{"compound": "EuZrS3", "space_group": "Pnma", "method": "r2SCAN+U, with Eu²⁺ and U = 5 eV", "position of the lowest unoccupied 4f level (r2SCAN+U) [eV]": 10.0, "uppermost filled 4f level position calculated with r2SCAN + Hubbard U [eV]": -0.2}
{"compound": "BiHgO2I", "space_group": "C2/c", "method": "r2SCAN+rVV10", "calculated density [g/cm3]": 8.36, "formation energy with respect to competing phases [meV per atom]": 28, "atomisation energy per atom [eV atom⁻¹]": 2.93}
{"compound": "Mg6Ni8Zn8Ge7", "space_group": "Fm-3m", "method": "DFT (r2SCAN)", "formation enthalpy [eV atom⁻¹]": -0.10}
{"compound": "RbC8I", "space_group": "Imm2", "method": "hybrid DFT (HSE06)", "computed electronic band gap [eV]": 0.00}
{"compound": "YBO3", "space_group": "R-3c", "method": "DFT-PBE", "calculated density [g/cm3]": 4.05, "formation energy with respect to competing phases [meV per atom]": 22, "atomisation energy per atom [eV atom⁻¹]": 7.06}
{"compound": "AuTeBr7", "space_group": "P-1", "method": "hybrid DFT (HSE06)", "computed smallest valence-to-conduction band separation at the same k-point [eV]": 2.05}
{"compound": "double perovskite Rb2LiYBr6", "method": "r2SCAN+rVV10", "formation enthalpy [eV atom⁻¹]": -2.03}
{"compound": "KNa2Cu3Te3", "space_group": "P4/nmm", "method": "hybrid DFT (HSE06)", "computed smallest valence-to-conduction band separation at the same k-point [eV]": 1.72}
{"compound": "K3Au4", "space_group": "R-3m", "system": "compare: mixture", "method": "RPBE against the same mixture", "E_RPBE(compound) − E_RPBE(competing-phase mixture) [meV per atom]": 26}
{"compound": "Ac2AgHg", "space_group": "Fm-3m", "method": "DFT (r2SCAN)", "formation enthalpy [eV atom⁻¹]": -0.42}
{"compound": "TiPdBe2", "space_group": "P63/mmc", "method": "DFT (r2SCAN)", "net magnetization [μB per atom]": 0.00}
{"compound": "SmAsTe", "space_group": "Pnma", "method": "DFT (r2SCAN)", "remark": "4f levels left out", "computed electronic band gap [eV]": 0.27}
{"compound": "Mn6Ir2N", "space_group": "I4/mmm", "method": "DFT (r2SCAN)", "calculated density [g/cm3]": 10.47, "formation energy with respect to competing phases [meV per atom]": 53, "atomisation energy per atom [eV atom⁻¹]": 4.66, "N(E_F) [per eV per atom]": 0.57}
{"compound": "wurtzite MgS", "space_group": "P63mc", "method": "r2SCANh", "computed electronic band gap [eV]": 4.73}
{"compound": "Tl2S", "space_group": "Fd-3m", "expt.": "Tl2S (R3): volume 28.71 Å³/atom (diffraction)", "method": "r2SCAN+rVV10", "volume [A^3/atom]": 30.1}
{"compound": "LiAl(SO4)2", "space_group": "P1", "method": "DFT (r2SCAN)", "volume [A^3/atom]": 11.1}
{"compound": "Cs2Te", "space_group": "P-3m1", "expt.": "Cs2Te (Pnma): formation enthalpy -361.42 kJ/mol (solution calorimetry)", "method": "a learned potential, on a structure that the potential relaxed and DFT didn't", "volume of the MLFF-optimized structure without DFT optimization [A^3/atom]": 51.15, "E_f (MLIP energy and geometry, not DFT-relaxed) [eV atom⁻¹]": -1.084, "machine-learned force field energy above the hull of competing phases (MLFF-optimised geometry, not optimised by DFT) [meV per atom]": 119}
{"compound": "Rb2PtI6", "space_group": "Fm-3m", "method": "DFT (r2SCAN)", "net magnetization [μB per atom]": 0.00}
{"compound": "Hf6PdSb", "space_group": "Fm-3m", "method": "DFT (r2SCAN)", "volume [A^3/atom]": 20.5}
{"compound": "Pt2RhO6", "space_group": "Pnnm", "method": "DFT (r2SCAN)", "remark": "the magnetic order is undecided", "max. atomic moment [Bohr magnetons]": 0.37, "saturation magnetization [T]": 0.12, "absolute value of the spin polarization at E_F [%]": 98, "lowest energy among non-FM spin configurations, referenced to FM [meV per magnetic atom]": 3}
{"compound": "Lu2ThO4F2", "space_group": "P-3m1", "method": "hybrid DFT (HSE06)", "computed smallest valence-to-conduction band separation at the same k-point [eV]": 6.62}
{"compound": "BaMgSiO4", "space_group": "P63", "method": "DFT-PBE", "formation enthalpy [eV atom⁻¹]": -2.90}
{"compound": "MgMnCl4", "space_group": "Fdd2", "method": "r2SCAN+U+rVV10", "computed smallest valence-to-conduction band separation at the same k-point [eV]": 4.61}
{"compound": "Mg2CuAl3", "space_group": "P63/mmc", "method": "DFT (r2SCAN)", "volume [A^3/atom]": 16.8}
{"compound": "TiVO3", "space_group": "R3c", "method": "hybrid DFT (HSE06)", "Heyd–Scuseria–Ernzerhof (HSE06) energy gap E_g [eV]": 1.25}
{"compound": "Lu4B2O9", "space_group": "P1", "method": "DFT-PBE", "net magnetization [μB per atom]": 0.00}
{"compound": "KNaPbCl6", "space_group": "P21", "method": "r2SCAN+rVV10", "average voltage vs. Li down to 1.5 V [V]": 3.04, "Li storage capacity down to 1.5 V [mAh/g]": 222, "volume change on Li uptake down to 1.5 V [%]": 10}
{"compound": "Na3GaGeO5", "space_group": "Pna21", "method": "r2SCANh", "volume [A^3/atom]": 13.4}
{"compound": "Zr3Nb2Rh3", "space_group": "P63/mcm", "method": "DFT-PBE", "formation enthalpy [eV atom⁻¹]": -0.53}
{"compound": "Li2FeCrO4", "space_group": "P2/m", "method": "r2SCAN+U", "calculated density [g/cm3]": 4.32}
{"compound": "CsPbAsO4", "space_group": "Pnma", "system": "compare: structure", "method": "RPBE", "GGA-RPBE atomic volume [A^3/atom]": 21.02, "RPBE formation energy [eV atom⁻¹]": -1.310}
{"compound": "ordered Cs0.75Li0.25Sn", "space_group": "Cmcm", "method": "DFT (r2SCAN)", "computed electronic band gap [eV]": 0.42}